[PBE] La4Pd3Sb8 (space group P-42m, tetragonal): ρ_calc = 7.48 g/cc, formation energy ΔE_cp relative to the most competing phases = 9 meV atom⁻¹, cohesive energy per atom = 4.19 eV atom⁻¹, density of states at the Fermi energy = 0.56 per eV per atom
[r²SCAN] KCa2CuO2Cl3 (space group Amm2, orthorhombic): ρ_calc = 3.07 g/cc, formation energy ΔE_cp relative to the most competing phases = 57 meV atom⁻¹, cohesive energy per atom = 4.32 eV atom⁻¹
[r²SCAN+U] BiCoF6 (space group P-1, triclinic): E_form = -2.33 eV atom⁻¹
[HSE06] lithium oxalate (space group Pnnm, orthorhombic): E_form = -1.67 eV atom⁻¹; vs observed: Li2C2O4 (P21/c): formation enthalpy = -1375 kJ/mol (powder, 298.15 K, solution calorimetry)